Sc4Ir2Tl (space group R-3m) by N12 → volume 20 A^3/atom
Sc₄AsTeSeS (space group P2/m, No. 10) by GGA-PBEsol → volume 20 A^3/atom
CuPdAu₇ (space group P-31m, No. 162) by PET-OMat-S (machine-learned potential) → volume 17 A^3/atom
Pb2AlBiO6 (space group Fm-3m) by MACE-MPA-0 (machine-learned potential) → volume 13 A^3/atom
Mg₂GeSiO₆ (space group Cc, No. 9), +1.2% uniaxial strain along [001] by r²SCAN → volume 11 A^3/atom
In₇PAs₄Sb₂ (space group R3m, No. 160), +4.5% biaxial strain in the (10-10) plane by r²SCAN → volume 32 A^3/atom
CoNi5O8 (space group F-43m), +1% biaxial strain in the (111) plane by CHGNet 0.3.0 (machine-learned potential) → volume 10 A^3/atom
Fe₄CoIn₂ (space group R-3m, No. 166) by PET-OMat-S (machine-learned potential) → volume 14 A^3/atom
Mg₅Zn (space group Amm2, No. 38) by PET-OMAD-S (machine-learned potential) → volume 21 A^3/atom
YAu₃B₂ (space group P6/mmm, No. 191) by GGA-PBEsol → volume 15 A^3/atom
XeC₂O₄F₂ (space group C2/m, No. 12), -4.5% biaxial strain in the (100) plane by HSE06+D3(BJ) → volume 17 A^3/atom
Cr₃W (space group Immm, No. 71) by PET-OMat-S (machine-learned potential) → volume 13 A^3/atom
gadolinium vanadate (space group I4₁/amd, No. 141), +1.5% biaxial strain in the (100) plane by PET-OMat-S (machine-learned potential) → volume 15 A^3/atom; vs experiment: unstrained GdVO4 (I41/amd): volume = 13.86 Å³/atom (293 K, diffraction)
SnSSe (space group C2/m, No. 12) by r2SCAN+D3(BJ) → volume 25 A^3/atom
CoNi₅Ir (space group I4mm, No. 107) by r²SCAN → volume 11 A^3/atom
silicon carbide (space group P-3m1, No. 164) by GGA-PBEsol → volume 11 A^3/atom; vs experiment: SiC (R3m): volume = 10.33 Å³/atom (diffraction)
HfTiAsSb (space group P3m1, No. 156), P3m1 order with 25% unlike pairs by PET-OMAD-S (machine-learned potential) → volume 20 A^3/atom
V2Ti3Hf2N7 (space group R3m) by GGA-PBEsol → volume 10 A^3/atom
SrLi2Pt (space group Cmcm) by HSE → volume 23 A^3/atom
W2RuPt (space group P4/mmm) by SCAN → volume 15 A^3/atom
ZnBAsO5 (space group P3121) by GGA-PBEsol → volume 10 A^3/atom
Pd6NiAu (space group P4/mmm), spins alternating (001) planes by r²SCAN → volume 15 A^3/atom
CsNaInBi (space group R3m) by HSE12 → volume 42 A^3/atom
titanium monoselenide (space group Pnma, No. 62), -2.4% biaxial strain in the (001) plane by GGA-PBEsol → volume 16 A^3/atom; vs experiment: unstrained TiSe (Pnma): volume = 17.56 Å³/atom (diffraction)
C₁₀H₈Br₂Fe (space group P2₁, No. 4), at 4 GPa by HSE06+D3(BJ) → volume 9 A^3/atom; vs experiment: C10H8Br2Fe (P21) at ambient pressure: volume = 11.53 Å³/atom (100 K, diffraction)
C₂H₈ClNOGe (space group P-1, No. 2), at 4.5 GPa by HSE06+D3 → volume 9 A^3/atom
PbZnTe₂ (space group R3m, No. 160), -2% biaxial strain in the (0001) plane by r2SCAN+D3(BJ) → volume 34 A^3/atom
C₂H₈IN (space group C2/m, No. 12), at 4.5 GPa by r2SCAN+D3(BJ) → volume 9 A^3/atom
Ag₃AsSe₃ (space group R3c, No. 161), -1.5% biaxial strain in the (0001) plane by GGA-PBEsol → volume 22 A^3/atom; vs experiment: unstrained Ag3AsSe3 (R3c): volume = 23.06 Å³/atom (diffraction)
Ca₃CuN₂O (space group P4/mmm, No. 123), +1% uniaxial strain along [001] by SevenNet-l3i5 (machine-learned potential) → volume 15 A^3/atom
Ba4TiRuO8 (space group Cmmm), -1.5% uniaxial strain along [010] by MACE-MPA-0 (machine-learned potential) → volume 16 A^3/atom
Ca2CdO3 (space group C2/c) by r²SCAN → volume 14 A^3/atom